Simulation summary

## AuC6F5 in No. 63
PET-MAD-S 1.6+D3(BJ) (machine-learned potential) results
mean atomic volume: 13 Å3/atom

## φ-In2Ag in No. 140
r2SCAN results
mean atomic volume: 22 Å3/atom
experiment: volume = 22.17 Å³/atom (diffraction)

## CdCaOS in No. 186
HSE06 results
mean atomic volume: 20 Å3/atom

## PbCu2BeTe4 in No. 82
HSE06 results
calculated energy band gap: 0.0 eV

## MgCuAgZn6 in Cm, +1.5% biaxial strain in the (010) plane
r2SCAN results
density of states within about 0.2 eV of the Fermi energy: 0.256 states/eV per atom
mean biaxial stress (tension positive): 1.344 GPa

## monoclinic benzene (C6H6) in P21/c, -1.5% biaxial strain in the (001) plane
HSE06+D3 results
maximum distance from C to its first-shell neighbors: 1.083 angstrom
strain perpendicular to the (001) plane: 1.507 %

## PdCu in R-3m
AM05 results
remark: doubtful: it includes the strain energy of another functional's geometry
formation energy per atom: -0.1 eV atom⁻¹
experiment: PdCu (Pm-3m): formation enthalpy = -25.3 kJ/mol

## CdGeTeO6 in No. 149
SevenNet-l3i5 (machine-learned potential) results
mean atomic volume: 13 Å3/atom

## ZnCo4Si3 in No. 146, -2.4% biaxial strain in the (0001) plane, other dimensions held
r2SCAN results
magnetic moment per atom: 0.3 μB per atom

## Si4SO7 in No. 146
HSE06 results
calculated energy band gap: 4.0 eV

## Zn12Mn in No. 204
r2SCAN results
ρ_calc: 7.218 g cm⁻³
average distance from each atom to its closest neighbor: 2.639 angstrom
unit cell dimension a: 7.283 angstrom
mean Mn-site bond distance (CN = 12): 2.639 angstrom

## Al4CdSb4Se in No. 160, +2.4% uniaxial strain along [11-20]
PBEsol results
electron band mass: 0.10 m₀

## AgSr8N4 in No. 166
PBEsol results
formation energy per atom: -0.6 eV atom⁻¹

## Co2NiAl in Fm-3m, +0.8% uniaxial strain along [111]
BEEF-vdW results
magnetic moment per atom: 0.7 μB per atom

## BiRhSe in No. 198, at 6 GPa
PBEsol+DMFT results
maximum long-time d-shell magnetic moment in the paramagnetic phase: 0.012 μB
max. instantaneous d moment: 1.153 μB

## Pt9MnY2 in No. 139
r2SCAN results
remark: not the ground state
formation energy per atom: -0.8 eV atom⁻¹

## AuAg9 in No. 47
GFN1-xTB (tight binding) results
bulk elastic modulus: 110 GPa

## Fe8Si in No. 139, spins ferromagnetic
r2SCAN results
remark: doubtful: it relaxed to a cell whose proportions differ from the given one's by over 8%
magnetic moment per atom: 2.3 μB per atom

## YMoN3 in Ama2
HSE06 results
strong-absorption edge at α = 10 × 10⁴ cm⁻¹: 2.894 eV
optical reflectivity at a wavelength of 589 nm: 24.79 %
refractive index n (λ = 589 nm): 2.983
589 nm extinction coefficient: 0.000
refractive index n (λ = 193 nm): 2.438
193 nm extinction coefficient: 1.742

## Ga6Zn6Fe in No. 12
PBEsol results
calculated energy band gap: 0.0 eV

## In3PtPd2Zr3 in No. 189
PBEsol+DMFT results
calculated energy band gap: 0.0 eV

## Fe2MgB2 in No. 139
r2SCAN results
remark: not the ground state; doubtful
formation energy per atom: -0.1 eV atom⁻¹

## CsNa2P in R3m
PET-MAD-S 1.6 (machine-learned potential) results
mean atomic volume: 35 Å3/atom

## FeCo3Pt in P21/m, at 4 GPa
PBEsol+DMFT results
maximum long-time d-shell magnetic moment in the paramagnetic phase: 2.295 μB
max. instantaneous d moment: 2.644 μB